Computed values

When GeS (space group No. 160) is calculated with DFT (PBEsol), the K0 is 54 GPa. Experiment gives GeS (alpha-SnS type, Pnma) a bulk modulus of 40.7 GPa. When Fe (space group No. 225) is calculated with DFT (PBEsol) (remark: doubtful), the K0 is 318 GPa. Measurements on Fe (Im-3m) find a bulk modulus of 162 GPa (high-pressure X-ray diffraction). We ran PET-OMAD-S (machine-learned potential) on ZnIn2Se4 (space group I-4) and found that its K0 is 33 GPa. We ran PET-MAD-S 1.6 (machine-learned potential) on Zr2HfMg (space group No. 25) and found that its K0 is 70 GPa. When ZrPbO3 (space group No. 221) (pressure: 5 GPa) is calculated with DFT (PBEsol), the K0 is 191 GPa. In the lab, ZrPbO3 (orthorhombic (I), Pbam) at ambient pressure shows a bulk modulus of 154 GPa (K0' fixed at 4, Birch-Murnaghan fit, X-ray diffraction). We ran DFT (PBEsol) on B2 ZnAg and found that its K0 is 119 GPa. We ran MACE-MPA-0 (machine-learned potential) on Sr2ZrHfO6 (space group Pmm2) and found that its K0 is 142 GPa. We ran SevenNet-l3i5 (machine-learned potential) on MoTiN2 (space group No. 166) and found that its K0 is 350 GPa. When MgGeN2 (space group No. 156) is calculated with DFT (PBEsol), the K0 is 139 GPa. We ran r2SCAN+D3(BJ) on wurtzite CuI and found that its K0 is 48 GPa. As measured, CuI (F-43m) has a bulk modulus of 36.6 GPa (powder, high-pressure neutron diffraction). When ordered In0.75Al0.25N (space group No. 6) is calculated with PET-OMat-S (machine-learned potential), the K0 is 133 GPa. When ordered Ta0.5Nb0.5C (space group No. 187) is calculated with PET-OMAD-S (machine-learned potential), the K0 is 240 GPa.